Calculated properties

SevenNet-l3i5 (machine-learned potential) run on CdZn3PbO6 (R3m) finished: elastic constant C44 = 31.51 GPa, Poisson's ratio (Hill average) = 0.379, longitudinal speed of sound in a polycrystal = 4.893 km/s, transverse speed of sound in a polycrystal = 2.161 km/s, elastic Debye temperature = 303.8 K
r2SCAN meta-GGA run on Cu2ZnBr2I2 (P1) finished: hole mass (harmonic mean over directions) = 0.882 m_e, shear modulus (Hill average) = 11.88 GPa, Young's modulus (Hill average) = 30.77 GPa, Poisson's ratio (Hill average) = 0.295, longitudinal speed of sound in a polycrystal = 2.837 km/s
HSE06 hybrid DFT run on CrFe3 (Pm-3n) (remark: doubtful) finished: computed band gap = 0.00 eV
TM run on Co2Pt2Ni (Imm2), -2.25% equibiaxial strain in (001) finished: density of states within about 0.2 eV of the Fermi level = 1.010 states/eV per atom, spin polarisation near the Fermi level = -59.78 %, largest spin moment on one atom = 1.854 μB
DFT (PBEsol) run on Rb2WBr2I4 (I4/mmm) finished: formation energy = -0.96 eV/atom
DFT (PBEsol) run on TiV2Fe (Immm) finished: volume = 12.7 Å³/atom
vdW-DF3-opt1 run on spinel ZnGa2O4 (Fd-3m), +0.8% uniaxial strain along [001] (remark: doubtful) finished: hole mass (harmonic mean over directions) = 1.637 m_e
DFT (PBEsol) run on Fe3CoPt2Ni2 (Pmmm), -1.5% uniaxial strain along [100] finished: net magnetic moment = 1.48 μB/atom
r2SCAN meta-GGA run on NiZnAs (Pmn21) finished: formation energy = -0.19 eV/atom
PET-OMat-S (machine-learned potential) run on Ba8Sn3GeP8 (P1), -2.4% biaxial strain in the (001) plane finished: energy relative to the unstrained cell = 8.144 meV/atom, mean in-plane stress, positive in tension = -1.783 GPa
HSE06 hybrid DFT run on LuScSi (I4/mmm) finished: computed band gap = 0.00 eV
HSE06+D3 run on N (C2/c), pressure: 4 GPa finished: computed smallest direct gap = 9.204 eV, hole mass (harmonic mean over directions) = 3.320 m_e; vs lab value: N2 (Pa-3): optical gap = 8.5 eV (film, 6 K, VUV absorption)
DFT (PBEsol) run on MnTaNb (P3m1) finished: density of states within about 0.2 eV of the Fermi level = 0.737 states/eV per atom, mean Fermi velocity = 4.439 10⁵ m/s, shear modulus (Hill average) = 77.13 GPa, Young's modulus (Hill average) = 206.8 GPa, elastic constant C11 = 318.4 GPa, elastic constant C12 = 183.4 GPa
DFT (PBEsol) run on HfPtCuIn (F-43m) finished: density of states within about 0.4 eV of the Fermi level = 0.361 states/eV per atom
r2SCAN meta-GGA run on W2CoPt4Cu (P4/mmm) finished: formation energy = 0.04 eV/atom
DFT (PBEsol) run on CdZn4S2Se3 (I-4m2) finished: volume = 22.1 Å³/atom